Simulation summary

## AlCdAsSe (space group No. 160)
HSE06+D3 results
calculated electronic band gap: 2.16 eV

## AuK3Te (space group No. 62)
DFT-HSE06 results
calculated electronic band gap: 2.41 eV

## HfGeTe4 (space group No. 36)
HSE06+D3 results
calculated electronic band gap: 0.59 eV
experiment: optical gap = 0.6 eV (assuming an indirect gap, at room temperature, from a Tauc plot of absorption)

## Mo7Nb8SbO32 (space group No. 42)
DFT-HSE06 results
calculated electronic band gap: 1.31 eV